First-principles data

Co3Pt3Ni2 (R3m) by r²SCAN => net magnetic moment μ 1.05 μB/atom
HfTiSn2S8 (C2/m), +4.5% shear strain between [100] and [010] by PBE => E_strain 3.933 meV atom⁻¹, shear stress σ_s 1.202 GPa
perovskite-type rubidium niobate (Amm2) by PBEsol (remark: without LO-TO splitting) => ω_max(Γ) 593 cm⁻¹
SiGa (F-43m) by LDA => volume per atom 21.1 Å³/atom
aluminum nitride (F-43m), (001) biaxial strain, ε = +0.8% by PBE => volume per atom 10.7 Å³/atom [experiment: unstrained AlN (P63mc): volume = 10.43 Å³/atom (diffraction)]
KBiO2 (P4mm) by PBE+D3(BJ) => lowest zone-center optical phonon frequency (negative if imaginary) 144.8 cm⁻¹
Ge4HfSnO8 (P2/m) by PBEsol => direction-averaged hole mass m_h (harmonic mean) 1.217 m0
BaSnO2 (P4mm) by rVV10 => bulk modulus K 53 GPa
HfTaCSi (R3m) by PBEsol => ΔE_f -0.63 eV per atom
CoV2 (Fm-3m) by PBE => ΔE_f 0.34 eV per atom
Zn8S7Se (P3m1), +3% uniaxial strain along [0001] by LDA => average strain perpendicular to the loading direction -0.705 %
SnSi4 (C2/m), using the GeSi4 cell parameters by PBEsol => density of states within about 0.2 eV of the Fermi energy 0.103 states/eV per atom
InGaTe2 (R3m) by PBE+D3(BJ) (remark: doubtful: the gap is so narrow that the bands may be crossed or inverted) => calculated bandgap energy 0.11 eV
Ge2SeTe, nanosheet, isotropic in-plane strain of +6% by HSE06@PBE => calculated smallest valence-to-conduction band gap at the same k-point 1.433 eV
TiSi2O6 (C222), [100] axis strained uniaxially by +1% by rigid-ion Morse (force field) => volume per atom 15.6 Å³/atom
SrAl2SnO6 (I-42m), at 4 GPa by r²SCAN => conduction-band effective mass 0.39 m0